Simulation summary

* Mg$_2$TaN$_3$ (Cmc2$_1$, #36): PBEsol static permittivity 9.8
* Li2Ba2SbBi (P-6m2): SG4 (remark: doubtful) static permittivity 28.2
* NaYSSe (R3m, #160): PBEsol static permittivity 13.7
* CdZnSeTe (I212121): PBEsol (remark: doubtful) static permittivity 11.8
* Y$_2$ScCuAg$_2$O$_6$ (C2, #5): PBEsol static permittivity 12.3
* scheelite-type SrMoO4 (I41/a): r²SCAN+D3(BJ)-ATM static permittivity 9.2; vs experimental value: static permittivity = 9.49 (ceramic, microwave frequency)
* high-pressure δ-vanadium(V) oxide, +4.5% shear strain between [001] and [010]: PBEsol static permittivity 67.7; vs experimental value: unstrained V2O5 (Pmmn): static permittivity = 14
* Na$_4$SeS (Pmmn, #59), 2 + 2 superlattice: PBEsol static permittivity 7.0
* LaLuCu$_2$O$_2$Se$_2$ (P4mm, #99), -0.8% uniaxial strain along [100]: r²SCAN+D4 static permittivity 19.5
* Cs3La3TeS5 (Cm): r2SCAN static permittivity 12.5
* calcium metavanadate (CaV$_2$O$_6$) (C2/m, #12), +1% uniaxial strain along [001], other dimensions held: PBEsol (remark: doubtful: a control may not isolate what it is meant to, or may not be quite as described) static permittivity 11.2; vs experimental value: unstrained CaV2O6 (C2/m): static permittivity = 10.2 (powder, microwave dielectric measurement)
* Li$_2$RaSiS$_4$ (I$\bar{4}$2m, #121): r²SCAN+D3(BJ) static permittivity 8.4
* AuAlS$_2$ (R$\bar{3}$m, #166): PBEsol static permittivity 10.7
* delafossite CuGaO2 (R-3m), -0.8% uniaxial strain along [0001]: LDA static permittivity 10.2
* Na2TlBiI4Br2 (P1): PBEsol static permittivity 12.9
* calcium fluoroberyllate (CaBeF$_4$) (I4$_1$/a, #88), +5.4% shear strain between [110] and [001]: r2SCAN static permittivity 7.1